Computed values

Task: estimate the r2SCAN+D3(BJ) result for Si-site Pt (site 1 of 2) in alpha-trisilicon tetranitride (1 in 12) (remark: doubtful).
Answer: calculated widest gap near the Fermi level 1.647 eV
Measurements on undoped Si3N4 (P31c) find an optical gap of 5.6 eV (powder, diffuse reflectance edge).

Q: What does DD-r2SCANH+SOC give for monoclinic ordered GeS0.125Se0.375Te0.5 [Pm]?
A: The calculated widest gap near the Fermi level is 0.697 eV and the calculated gap between filled and empty levels is 0.697 eV.

Task: estimate the HSE06 result for Ge-site Se (6-fold site) in titanite-type CaGe2O5 [C2/c] (1 in 8).
Answer: calculated widest gap near the Fermi level 3.903 eV and calculated gap between filled and empty levels 3.903 eV

Q: What does SOGGA give for O-site F (site 6 of 12) in γ-cupric molybdate (1 in 24) (remark: doubtful)?
A: The calculated widest gap near the Fermi level is 0.619 eV.

Q: What does HSE06 give for Ga substituting for Cd (site 2 of 2) in Cd2HgS3 [P63mc] (1 in 12)?
A: The calculated widest gap near the Fermi level is 1.153 eV and the calculated gap between filled and empty levels is 0.000 eV.

Task: estimate the HSE06+SOC result for wurtzite boron nitride.
Answer: calculated widest gap near the Fermi level 6.530 eV and calculated gap between filled and empty levels 6.530 eV
Experimentally, BN (hexagonal, P63/mmc) has a band gap of 6.4 eV (approximate).

Q: What does HSE06 give for a neutral Te-on-Sn antisite in rhombohedral SnPbTe2 [R3m] (28-atom cell)?
A: The calculated widest gap near the Fermi level is 0.675 eV and the calculated gap between filled and empty levels is 0.675 eV.

Task: estimate the PBEsol result for Ag-site Cd in trigonal AgAuF6 [P312] (1 in 6).
Answer: calculated widest gap near the Fermi level 0.405 eV and calculated gap between filled and empty levels 0.000 eV

Task: estimate the SOGGA result for Au substituting for Mg in rock-salt MgSe [Fm-3m] (1 in 16).
Answer: calculated widest gap near the Fermi level 0.628 eV and calculated gap between filled and empty levels 0.000 eV
In experiments on undoped MgSe (zincblende, F-43m), the band gap is 4.0 eV.

Task: estimate the HSE06 result for alpha-lithium magnesium nitride [F-43m].
Answer: calculated widest gap near the Fermi level 3.534 eV and calculated gap between filled and empty levels 3.534 eV
As measured, LiMgN (alloy, Fm-3m) has a band gap of 3.3 eV.

Task: estimate the MS-B86bl result for rhombohedral Ga3N2P [R3].
Answer: calculated widest gap near the Fermi level 0.248 eV and calculated gap between filled and empty levels 0.248 eV

Task: estimate the PBEsol result for monoclinic ordered In0.5Ga0.5P0.75As0.25 [Cm].
Answer: calculated widest gap near the Fermi level 0.442 eV and calculated gap between filled and empty levels 0.442 eV

Q: What does rVV10 give for Ga-site Ge (site 4 of 4) in hexagonal ordered GaSe0.25S0.75 [P-6m2] (1 in 24) (remark: doubtful)?
A: The calculated widest gap near the Fermi level is 0.327 eV.

Q: What does HSE06 give for Al-site B in orthorhombic Al2Ga3InP6 [C222] (1 in 4)?
A: The calculated widest gap near the Fermi level is 1.991 eV and the calculated gap between filled and empty levels is 1.991 eV.

Q: What does HSE06 give for Te-site Bi in monoclinic ordered AgTe0.5SSe0.5 [Cc] (1 in 8) (remark: doubtful: the cell isn't fully relaxed)?
A: The calculated widest gap near the Fermi level is 2.106 eV and the calculated gap between filled and empty levels is 0.000 eV.

Q: What does r2SCAN+D4 give for a neutral Zn vacancy (site 4 of 4) in Zn2SSe [Pmc21] (32-atom cell)?
A: The calculated widest gap near the Fermi level is 2.295 eV and the calculated gap between filled and empty levels is 0.000 eV.